Simulation summary

Sc₂TaNbRu₄Si₄ (space group Pm, no. 6) | PBE | mean atomic volume 15.4 Å³ per atom
CaCdF4 (space group Pmmn) | PBE | min. optical phonon freq. at Γ (imag. as negative) 83.49 cm^-1
TiGeO₄ (space group Cmmm, no. 65), (010) face, 13.0 Å film | WC | VBM depth below vacuum 7.75 eV
CdZnO₂ (space group P3m1, no. 156), (112̄0) face, 10.1 Å film | LDA (remark: doubtful: it includes the strain energy of another functional's geometry) | surface energy γ 0.89 J/m2
MgAg (space group R3̄m, no. 166), (101̄0) face, 4.3 Å film | LDA (remark: doubtful) | near-Fermi-level density of states (DOS, window half-width ≈ 0.2 eV) 0.459 states/eV per atom
Al₅P₃As₂ (space group R3m, no. 160) | MACE-MPA-0 (machine-learned potential) | mean atomic volume 21.7 Å³ per atom
FePtGeSi (space group P2₁, no. 4) | MACE-MPA-0 (machine-learned potential) | ΔEf -0.29 eV/atom
MgSn₅O₆ (space group Cm, no. 8), nanosheet, 2 layers | HSE03 (remark: doubtful) | VBM depth below vacuum 5.17 eV
Ga3PAsSb (space group Imm2), (010) surface, 8.1 Å film | WC (remark: doubtful: it includes the strain energy of another functional's geometry) | surface energy γ 0.66 J/m2
Ag₂InGaTe₄ (space group I4̄, no. 82), Ti substituting for Ga, 1 in 5 | r2SCAN+D3(BJ) (remark: doubtful: it includes the strain energy of another functional's geometry) | substitutional energy -0.24 eV
rock-salt tin carbide | PBEsol | mean atomic volume 13.3 Å³ per atom
InGaN₂ (space group R3̄m, no. 166), (010) face, 6.4 Å film | PBE | E_vac − EF 4.65 eV
Mo₃Se₂STe₃, nanosheet | r2SCAN | average nearest-neighbour interatomic distance 2.547 angstrom | thickness excluding van der Waals radii 3.511 angstrom | a-axis length 5.913 angstrom | mean separation ⟨d⟩ between selenium and its 3 closest neighbors 2.559 angstrom | mean separation ⟨d⟩ between sulfur and its 3 closest neighbors 2.418 angstrom
AlGaPAs (space group Cm, no. 8) | PBE | density 3.789 g cm⁻³ | average nearest-neighbour interatomic distance 2.412 angstrom | a-axis length 6.866 angstrom | b 11.89 angstrom | unit-cell edge length c 6.526 angstrom | angle β between the conventional lattice vectors a and c 90.00 deg
Cd₂SeS (space group P4̄m2, no. 115) | PBEsol | density 5.267 g cm⁻³ | average nearest-neighbour interatomic distance 2.561 angstrom | mean separation ⟨d⟩ between sulfur and its 4 closest neighbors 2.540 angstrom | mean separation ⟨d⟩ between selenium and its 4 closest neighbors 2.624 angstrom
K4MnZnTe4 (space group I222) | PET-OMat-S (machine-learned potential) | shear modulus (VRH average) 7.80 GPa | isotropic Young's modulus in the Voigt–Reuss–Hill (VRH) scheme 20.21 GPa | highest Γ-point phonon frequency of the simulation cell 190.9 cm^-1 | mixing energy relative to K₂MnTe₂ and K₂ZnTe₂ in the C2/c structure -4.103 meV atom⁻¹
TiMoGe2Si2 (space group F222) | PBE | near-Fermi-level density of states (DOS, window half-width ≈ 0.2 eV) 0.478 states/eV per atom
silicon | r2SCAN | mean atomic volume 20.2 Å³ per atom; vs measured: volume = 20.02 Å³/atom (298 K, diffraction)
BaSrTiNbO6 (space group Pmmm) | r2SCAN | ΔEf -3.28 eV/atom
K2ReI4Cl2 (space group I4/mmm) | RPBE | net magnetic moment μ 0.33 Bohr magnetons per atom
In₂SeS (space group P6₃mc, no. 186), nanosheet, 3 layers | PBE+D3(BJ) | cleavage energy 0.31 J/m2
rock-salt CaTe (space group Fm-3m), (110) surface, 11.1 Å film | LAK | electron affinity 2.70 eV; vs measured: CaTe (Fm-3m): electron affinity = 3.53 eV (temperature dependence of conductivity and thermionic emission)
MgZnSnO₄ (space group Imma, no. 74) | AM05 | computed bandgap 0.86 eV
SnSiO₄ (space group P4̄2₁m, no. 113), (100) face, 6.8 Å film | rigid-ion Morse (force field) | surface energy γ 1.56 J/m2
KRb₃Ni₂O₄ (space group Amm2, no. 38) | PBE+U | maximum site-projected spin moment 1.536 μ_B
FeOCl (space group Pmmn), sheet, 2 layers | r2SCAN (remark: not the ground state) | electron affinity 6.43 eV
cubic trivanadium silicide | r2SCAN | near-Fermi-level density of states (DOS, window half-width ≈ 0.4 eV) 1.186 states/eV per atom
rock-salt zirconium nitride, (001) face, 11.4 Å film | PBE (remark: doubtful: it includes the strain energy of another functional's geometry) | surface energy γ 1.33 J/m2
W₂SSe₃ (space group P1̄, no. 2), neutral S vacancy, 24-atom cell, from the pure elements | optB88-vdW (remark: doubtful: it includes the strain energy of another functional's geometry) | energy of formation 3.58 eV
Zn2SiO4 (space group Pbam) | rigid-ion Morse (force field) | min. optical phonon freq. at Γ (imag. as negative) 98.92 cm^-1
tin disulfide (space group Fd3̄m, no. 227) | PBE | ΔEf -0.38 eV/atom; vs measured: SnS2 (berndtite, P-3m1): formation enthalpy = -40 kcal/mol, or -0.578 eV/atom
AlTaO4 (space group P2/c), (001) surface, 7.3 Å film | LDA | electron affinity 4.01 eV